Simulation summary

Compound; Symmetry; System; Functional; Volume [Å3/atom]; measured
CoCuAl6; P-6m2, #187; -; PET-OMat-S (machine-learned potential); 14.9; -
YGe2; I41/amd, #141; biaxially strained by +1% in the (001) plane; LDA; 20.6; -
Pd3Pt2Ni3; R3m, #160; pressure: 8 GPa; MACE-MPA-0 (machine-learned potential); 13.5; -
Sc6As4TeS; C2/m; -1% uniaxial strain along [001]; PBEsol; 20.0; -
Mg4Zr3TiO12; P4/mmm, #123; pressure: 2 GPa; r²SCAN; 12.9; -
LiLaSe2; R-3m, #166; -; r²SCAN; 26.1; -
In8Al2P8BiSb; Pm, #6; biaxially strained by +2% in the (010) plane; PET-OMat-S (machine-learned potential); 28.2; -
Cs2Pb2AsP; R3m; -; SevenNet-l3i5 (machine-learned potential); 38.6; -
Zr7AlN2; Fm-3m, #225; -; PBEsol; 17.9; -
CrPt2Cd; P4/mmm, #123; -; PET-OMat-S (machine-learned potential); 15.5; -
PdNi2; P-3m1, #164; biaxially strained by -0.75% in the (0001) plane; PET-OMat-S (machine-learned potential); 12.4; -
Ge3Bi2Te6; R3m; -; optPBE-vdW; 32.5; volume = 28.37 Å³/atom (diffraction)
LaAlTeSe; Pm, #6; -1.5% [010] uniaxial strain; PET-MAD-S 1.6+D3(BJ) (machine-learned potential); 27.2; -
ordered ZnGa0.5Al0.5; C2/m, #12; biaxially strained by +2.4% in the (001) plane; PET-MAD-S 1.6 (machine-learned potential); 15.8; -
Y6ScBN8; P2/m; -; MACE-MPA-0 (machine-learned potential); 13.6; -
Sr2UZnO6; Fm-3m; -; HSE06; 14.0; -
C5H8F4N2O; C2/c, #15; pressure: 2 GPa; r2SCAN+D3(BJ); 7.8; C5H8F4N2O (C2/c) at ambient pressure: volume = 9.04 Å³/atom (93 K, diffraction)
SiSe2; P-3m1; +2.25% biaxial strain in the (0001) plane; rVV10; 23.0; unstrained SiSe2 (Ibam): volume = 28.28 Å³/atom (diffraction)
C6H4BCl3N2Se; C2/m; at 6 GPa; r2SCAN+rVV10; 11.3; C6H4BCl3N2Se (C2/m) at ambient pressure: volume = 14.43 Å³/atom (296 K, diffraction)
C22H12S4; P-1; at 3 GPa; HSE06+D3; 9.6; C22H12S4 (P-1) at ambient pressure: volume = 10.92 Å³/atom (93 K, diffraction)
C6H9InF3NO; P21/c, #14; -; r2SCAN+D3(BJ); 10.0; -
RbNaLiNiO2; I-4m2, #119; -; PBEsol; 15.2; -
Sn5PbSe8; C2/m; -; r2SCAN+rVV10; 26.6; -
Ba4SnBr10; I4/m, #87; -; GAM; 39.3; -